[r2SCAN+SOC] (100) YPt2GaGe surface in P4/nmm, slab thickness = 4.1 Å: near-Fermi-level density of states (DOS, window half-width ≈ 0.2 eV) = 0.506 states/eV per atom
[r2SCAN] TaRh3 in R-3m, (0001) surface, 17.7 Å film: near-Fermi-level density of states (DOS, window half-width ≈ 0.2 eV) = 0.766 states/eV per atom
[r2SCAN] FePt3Ga in C2/c: near-Fermi-level density of states (DOS, window half-width ≈ 0.2 eV) = 0.410 states/eV per atom, spin polarization P close to the Fermi level = -24.80 %, largest atomic spin magnetic moment = 3.410 Bohr magnetons
[HSE06] (001) WPd12 surface in Im-3, slab thickness = 3.7 Å: near-Fermi-level density of states (DOS, window half-width ≈ 0.2 eV) = 0.369 states/eV per atom
[r2SCAN] (010) RuCo4Ni surface in Amm2, slab thickness = 5.0 Å: near-Fermi-level density of states (DOS, window half-width ≈ 0.2 eV) = 0.834 states/eV per atom, spin polarization P close to the Fermi level = -55.93 %, largest atomic spin magnetic moment = 2.170 Bohr magnetons
[r2SCAN] (100) InBiS2 surface in P2_1/m, slab thickness = 12.5 Å: near-Fermi-level density of states (DOS, window half-width ≈ 0.2 eV) = 0.111 states/eV per atom
[r2SCAN+rVV10] Mg3NiIn3Ge2 in P-62m: near-Fermi-level density of states (DOS, window half-width ≈ 0.2 eV) = 0.210 states/eV per atom
[BEEF-vdW] Ir2NiGe4 in C2/m: near-Fermi-level density of states (DOS, window half-width ≈ 0.2 eV) = 0.352 states/eV per atom
[HSE06] (010) GdSi surface in Pnma, slab thickness = 5.8 Å: near-Fermi-level density of states (DOS, window half-width ≈ 0.2 eV) = 0.366 states/eV per atom, spin polarization P close to the Fermi level = 66.82 %, largest atomic spin magnetic moment = 7.297 Bohr magnetons
[r2SCAN] (11-20) Mg2PtAl surface in P6_3/mmc, slab thickness = 10.9 Å: near-Fermi-level density of states (DOS, window half-width ≈ 0.2 eV) = 0.436 states/eV per atom
[r2SCAN+SOC] (11-20) RuB surface in P-6m2, slab thickness = 9.9 Å: near-Fermi-level density of states (DOS, window half-width ≈ 0.2 eV) = 0.416 states/eV per atom
[mBEEF] ErTiSi in P4/nmm: near-Fermi-level density of states (DOS, window half-width ≈ 0.2 eV) = 2.011 states/eV per atom, spin polarization P close to the Fermi level = -81.58 %, largest atomic spin magnetic moment = 2.413 Bohr magnetons; vs measured: ordered moment 8.4 μB (for Er, give or take 0.5, at 2 K, by neutron diffraction, on a powder)